Simulation summary

GGA-PBEsol run on Y5Mg24 in I-43m finished: shear elastic modulus = 22 GPa, Young's modulus of elasticity = 55 GPa
r²SCAN run on Mg4HgS5 in R3m finished: formation energy = -1.35 eV/atom
r²SCAN run on Hf3TiC4 in Pm-3m finished: K_0 = 245 GPa
the RPA on formation and cohesion (on r²SCAN's orbitals) run on SrB2O4 in Pbcn finished: E_coh (RPA) = 6.17 eV/atom, formation energy from exact exchange plus RPA correlation (EXX+RPA) = -2.95 eV/atom
r²SCAN run on Hf2CoCuGe2 in Pmc21 finished: net magnetic moment μ = 0.00 μ_B/atom
r²SCAN run on YCo2In in Pmma finished: formation energy = -0.29 eV/atom
r²SCAN+rVV10 run on MgHgSn2P4 in I-4 finished: crystal density = 4.88 g/cm3, formation energy with respect to competing phases = 43 meV/atom, cohesive energy = 3.16 eV/atom
r²SCAN+U run on β-NaMnO2 finished: volume per atom = 10.8 Å³/atom; vs measured: volume = 10.84 Å³/atom (diffraction)
r²SCAN+DMFT at 600 K with a fixed double counting run on CoNi3 in R-3m finished: minimum of the magnetic-ion character at the VBM and at the CBM (DMFT, 0 if gapless or if the gap is set by a wide band) = 0.00 %, average long-lived magnetic moment of the Co atoms from DMFT = 0.76 μ_B
r²SCAN run on Th3CoSi2 in Pnma finished: volume per atom = 23.5 Å³/atom
r²SCAN+U run on monoclinic Gd2Mo3O12 (remark: the magnetic order is undecided) finished: net magnetic moment μ = 0.82 μ_B/atom
r²SCAN run on ThHg2Sn in Fm-3m finished: formation energy = -0.23 eV/atom
r²SCAN+rVV10 run on SrBi2Mo4O16 in C2/c finished: net magnetic moment μ = 0.00 μ_B/atom
PBEsol+DMFT at 600 K with a fixed double counting, paramagnetic run on Mn3Ni9Ga4 in P4/mmm finished: paramagnetic DMFT band gap = 0.0 eV, largest equal-time local moment ⟨m_z²⟩^(1/2) from dynamical mean-field theory (DMFT) = 3.65 μ_B, long-lived local magnetic moment (DMFT) = 3.49 μ_B
diffusion Monte Carlo on cohesion (with LDA's fixed nodes) run on chalcopyrite MgSnP2 finished: DMC atomization energy per atom = 3.37 eV/atom
r²SCAN run on Ti4CO5 in C2/m finished: formation energy = -2.75 eV/atom